According to DFT-LDA, Ga$_{2}$Ag$_{2}$S$_{3}$Te (No. 5) has a calculated lowest direct bandgap of 0.628 eV.
According to r2SCAN50, trizinc dinitride (No. 194) has a calculated lowest direct bandgap of 3.378 eV. Experiment gives Zn3N2 (cubic anti-bixbyite, Ia-3) an optical gap of 1.32 eV (film, optical transmittance and reflectance).
At the DD-PBE0 level, LuGaO3 (Imma) (on the lattice of LuAlO3) shows a calculated lowest direct bandgap of 6.683 eV.
At the r2SCANh level, YSc$_{2}$GaN$_{4}$ (yttrium scandium gallium nitride) (No. 65) ((001) biaxial strain, ε$_{∥}$ = -2.4%, ε$_{⊥}$ = 0) shows a calculated lowest direct bandgap of 1.379 eV.
At the HSE06 hybrid DFT level, Ta3N5 (Cmcm) (+2.25% biaxial strain in the (010) plane, other dimensions held) shows a calculated lowest direct bandgap of 2.392 eV.
At the DD-RSH-CAM level, ZnIn2GeO6 (R-3) shows a calculated lowest direct bandgap of 4.396 eV.
At the HLE16 level, YSeI (Pmmn) (-2% biaxial strain in the (001) plane) shows a calculated lowest direct bandgap of 2.822 eV.
At the HSEsol level, rocksalt lead sulphide shows a calculated lowest direct bandgap of 0.702 eV. In the lab, PbS (Fm-3m) shows a smallest direct gap of 0.41 eV (rocksalt, 300 K).
At the HSE06 hybrid DFT level, SnBe$_{2}$GeAs$_{4}$ (No. 82) shows a calculated lowest direct bandgap of 1.604 eV.
At the SCAN level, GaAlBAs3 (P3m1) (+1.5% biaxial strain in the (0001) plane) shows a calculated lowest direct bandgap of 0.424 eV.
According to DFT (PBEsol), ZnSiN2 (R3m) (at 6 GPa) has a calculated lowest direct bandgap of 0.825 eV.
According to DFT-LDA, tetrachlorosilane (No. 121) has a calculated lowest direct bandgap of 5.553 eV.